First-principles data

We ran r2SCAN meta-GGA on GeSi2O6 [C2] (+3% biaxial strain parallel to (001)) (remark: doubtful) and found that its hole mass (harmonic mean over directions) is 3.266 m_e. We ran DFT (PBEsol) on dicopper sulfide [Pn-3m] and found that its volume is 19.3 Å³ per atom. Experiment gives Cu2S (P43212) a volume of 15.02 Å³/atom (diffraction). We ran DFT (PBEsol) on Sr3Ga3Si2TaO14 [P321] and found that its elastic constant C33 is 193.9 GPa, its elastic constant C44 is 50.76 GPa, its Poisson's ratio (Hill average) is 0.299, its longitudinal speed of sound in a polycrystal is 5.633 km/s, its transverse speed of sound in a polycrystal is 3.018 km/s and its elastic Debye temperature is 425.8 K. We ran DFT (PBEsol) on TiMoN2 [P3m1] (remark: doubtful: it includes the strain energy of another functional's geometry) and found that its formation energy is -1.17 eV per atom.